{"formula": "C9H11ClN2O", "sg": "No. 2", "case": "at 2 GPa", "xc": "SCAN+rVV10", "computed minimum direct band gap [eV]": 2.871}
{"formula": "CrZr3Si4C8", "sg": "No. 1", "xc": "optB88-vdW", "electronic density of states near the Fermi level (within about 0.4 eV) [states/eV per atom]": 0.318, "spin polarization near the Fermi level [%]": 14.74, "max. atomic spin moment m_s [μB]": 0.586}
{"formula": "Sr2NiReO6", "sg": "Fm-3m", "xc": "PET-OMat-S (machine-learned potential)", "mean atomic volume [A^3/atom]": 12.6, "experiment": "Sr2NiReO6 (I4/m): volume = 12.17 Å³/atom (diffraction)"}
{"formula": "AgTiHf", "sg": "No. 107", "xc": "PBEsol", "remark": "without LO-TO splitting", "maximum zone-center phonon frequency (no LO-TO splitting) [cm⁻¹]": 248}
{"formula": "Li2CrBr4", "sg": "C2/m", "case": "+0.8% biaxial strain in the (010) plane", "xc": "r²SCAN", "mean atomic volume [A^3/atom]": 23.8}
{"formula": "tantala", "sg": "No. 55", "case": "+2% uniaxial strain along [100]", "xc": "r²SCAN", "distance from O to its farthest first-shell neighbor [Å]": 2.049}
{"formula": "TlAuPd2", "sg": "No. 123", "xc": "PET-MAD-S 1.6 (machine-learned potential)", "relative energy vs. Fm-3m ordering [meV per atom]": 71.96}
{"formula": "SnNaK2OF5", "sg": "No. 107", "xc": "SCAN+rVV10", "remark": "doubtful: it includes the strain energy of another functional's geometry", "formation enthalpy [eV per atom]": -2.77}
{"formula": "AlLuB2O6", "sg": "No. 148", "xc": "r2SCAN+D4", "remark": "doubtful", "hole effective mass (harmonic mean over directions) [m_0]": 2.283}
{"formula": "MnYGe2", "sg": "No. 63", "xc": "PBEsol+DMFT", "remark": "not the ground state", "computed bandgap [eV]": 0.00}
{"formula": "AuNb", "sg": "No. 123", "xc": "PBEsol", "remark": "without LO-TO splitting", "maximum zone-center phonon frequency (no LO-TO splitting) [cm⁻¹]": 189}
{"formula": "ordered Mg0.25Cd0.75O", "sg": "No. 65", "case": "Immm order", "xc": "LDA", "remark": "doubtful: it includes the strain energy of another functional's geometry", "relative energy vs. Cmmm ordering [meV per atom]": 0.002}
{"formula": "GaAlNa2S4", "sg": "No. 5", "xc": "TASK", "electron band mass [m_0]": 0.85}
{"formula": "ZrBa2GeO6", "sg": "No. 123", "xc": "GW (G0W0 from HSE06)", "strong-absorption onset (α = 10 μm⁻¹) [eV]": 6.564, "R at 589 nm [%]": 10.97, "refractive index at a wavelength of 589 nm": 1.991, "extinction coefficient k at 589 nm": 0.000, "refractive index at a wavelength of 193 nm": 2.536, "extinction coefficient k at 193 nm": 0.100}
{"formula": "rock-salt indium(III) nitride", "xc": "r²SCAN", "mean atomic volume [A^3/atom]": 12.6, "experiment": "InN (P63mc): volume = 15.39 Å³/atom (diffraction)"}
{"formula": "NbV4Rh", "sg": "F-43m", "xc": "PBEsol", "K_0 [GPa]": 206}
{"formula": "C16H6N4O4", "sg": "No. 4", "case": "at 6 GPa", "xc": "r2SCAN+rVV10", "computed minimum direct band gap [eV]": 1.431}
{"formula": "Ni3Fe8Mn", "sg": "No. 47", "xc": "PBEsol", "min. optical phonon freq. at Γ (imag. as negative) [cm⁻¹]": 137.2}
{"formula": "PtIrNi6", "sg": "No. 123", "case": "on the lattice of Rh6IrPt", "xc": "PBEsol+DMFT", "maximum PM-phase persistent d-shell moment [μB]": 0.617, "max. instantaneous d moment [μB]": 1.082, "quasiparticle mass enhancement 1/Z": 2.180}
{"formula": "Cd4Pb2Se3Te3", "sg": "No. 8", "case": "at 1.5 GPa", "xc": "PBEsol", "computed bandgap [eV]": 0.79}
{"formula": "Ag5K7Sb4O16", "sg": "No. 3", "xc": "PBEsol", "mean atomic volume [A^3/atom]": 15.3}
{"formula": "C24H20Si", "sg": "No. 114", "xc": "r2SCAN+D3(BJ)", "mean atomic volume [A^3/atom]": 9.4, "experiment": "volume = 10.29 Å³/atom (293 K, diffraction)"}
{"formula": "GaPdV", "sg": "No. 194", "xc": "HSE06", "remark": "not the ground state; doubtful", "electronic density of states near the Fermi level (within about 0.2 eV) [states/eV per atom]": 0.576, "elastic modulus C11 [GPa]": 279.4, "elastic modulus C12 [GPa]": 152.2, "elastic modulus C13 [GPa]": 131.9, "elastic modulus C33 [GPa]": 249.0, "elastic modulus C44 [GPa]": -8.40}
{"formula": "ordered Ta0.75Nb0.25", "sg": "No. 63", "case": "+3.38% shear strain between [001] and [100]", "xc": "r²SCAN", "average nearest-neighbour interatomic distance [Å]": 2.809, "shortest Ta–neighbor distance in the first coordination shell [Å]": 2.798, "distance from Ta to its farthest first-shell neighbor [Å]": 2.915}